With hybrid DFT (HSE06), we obtain for Ti2Cr [Cmcm] (at 8 GPa) an average volume per atom of 14.3 A^3/atom.

With DFT (LDA), we obtain for Cd3Hg2Zn3S8 [P3m1] (at 1.5 GPa) an average volume per atom of 22.0 A^3/atom.

Calculations on LaYV2O8 [I-4m2] with DFT (LDA) yield an average volume per atom of 13.6 A^3/atom.

With DFT (LDA), we obtain for orthorhombic MgCdZn2S4 [No. 38] an average volume per atom of 21.0 A^3/atom.

With PET-OMat-S (machine-learned potential), we obtain for In2Ga2P3As [R3m] an average volume per atom of 24.4 A^3/atom.

With r2SCAN+D3(BJ)-ATM, we obtain for rhombohedral V2ZnN [No. 166] an average volume per atom of 11.4 A^3/atom.

With PET-MAD-S 1.6 (machine-learned potential), we obtain for tetragonal BaAgGa3 [No. 119] an average volume per atom of 22.7 A^3/atom.

Calculations on hexagonal Ti4AuAsN2 [No. 187] with DFT (r2SCAN) yield an average volume per atom of 13.1 A^3/atom.

Calculations on MgHfRuPt [F-43m] with PET-MAD-S 1.6 (machine-learned potential) yield an average volume per atom of 16.1 A^3/atom.

Calculations on orthorhombic WNi2 [No. 71] (+1% biaxial strain in the (001) plane) with hybrid DFT (HSE06) yield an average volume per atom of 12.2 A^3/atom.

Calculations on HfSnS2Te2 [P3m1] with r2SCAN+rVV10 yield an average volume per atom of 27.5 A^3/atom.

Measurements on KLaO2 (R-3m) find a volume of 18.49 Å³/atom (diffraction). With AM05, we obtain for rhombohedral KLaO2 [No. 166] an average volume per atom of 18.4 A^3/atom.

With PET-OMat-S (machine-learned potential), we obtain for famatinite In0.25Ga0.75As an average volume per atom of 25.2 A^3/atom.

When FeSi2 (P4/mmm) is measured, the volume is 12.88 Å³/atom (diffraction). Calculations on tetragonal iron disilicide with LAK yield an average volume per atom of 12.4 A^3/atom.

Experimentally, CsNO3 (P31) has a volume of 17.70 Å³/atom (diffraction). With DFT-PBEsol, we obtain for CsNO3 [R32] an average volume per atom of 22.7 A^3/atom.

When unstrained TaS2 (Fmm2) is measured, the volume is 35.06 Å³/atom (diffraction). With rVV10, we obtain for 3R-tantalum disulphide [No. 160] (-2% uniaxial strain along [0001]) an average volume per atom of 19.6 A^3/atom.

With OFR2, we obtain for tetragonal SrMgAgSn2 [No. 119] (-1.5% uniaxial strain along [001]) an average volume per atom of 25.6 A^3/atom.

With hybrid DFT (HSE06), we obtain for ZnInAsSe [R3m] (-0.5% biaxial strain in the (0001) plane) an average volume per atom of 25.8 A^3/atom.

Calculations on rhombohedral Sr2PdCu [No. 160] with DFT-PBEsol yield an average volume per atom of 31.1 A^3/atom.

Calculations on tetragonal BeAgAuGeO4 [No. 82] with DFT (r2SCAN) yield an average volume per atom of 11.9 A^3/atom.

Calculations on monoclinic Sr2SnPbO6 [No. 8] with vdW-DF yield an average volume per atom of 17.2 A^3/atom.

Calculations on rhombohedral Pb4SnTe5 [No. 166] with DFT (r2SCAN) yield an average volume per atom of 34.4 A^3/atom.

With HSE03, we obtain for tetragonal Hf3Si2 [No. 127] (-3% biaxial strain in the (110) plane) an average volume per atom of 17.4 A^3/atom.

Calculations on hexagonal SrPtAl [No. 189] with hybrid DFT (HSE06) yield an average volume per atom of 21.9 A^3/atom.

Calculations on tetragonal CsCaP [No. 129] (+1% biaxial strain in the (001) plane) with BEEF-vdW yield an average volume per atom of 36.3 A^3/atom.

Calculations on monoclinic MoTiSiGe3 [No. 5] (-0.75% biaxial strain in the (010) plane) with DFT-PBEsol yield an average volume per atom of 14.6 A^3/atom.

With r2SCAN+rVV10, we obtain for tetragonal Ti3RePt2 [No. 123] an average volume per atom of 15.3 A^3/atom.

With DFT-PBEsol, we obtain for orthorhombic Pd3Cu2Ge [No. 65] (-1% uniaxial strain along [010]) an average volume per atom of 13.4 A^3/atom.

Calculations on orthorhombic Pb3SnS2Se2 [No. 65] with hybrid DFT (HSE06) yield an average volume per atom of 27.5 A^3/atom.

With PET-MAD-S 1.6 (machine-learned potential), we obtain for tetragonal MgZn2O3 [No. 139] (-1.6% biaxial strain in the (001) plane) an average volume per atom of 9.4 A^3/atom.

With DFT-PBEsol, we obtain for triclinic TiSnTeSSe2 [No. 1] an average volume per atom of 28.9 A^3/atom.

With rVV10, we obtain for rhombohedral CaAgSeI [No. 166] an average volume per atom of 29.7 A^3/atom.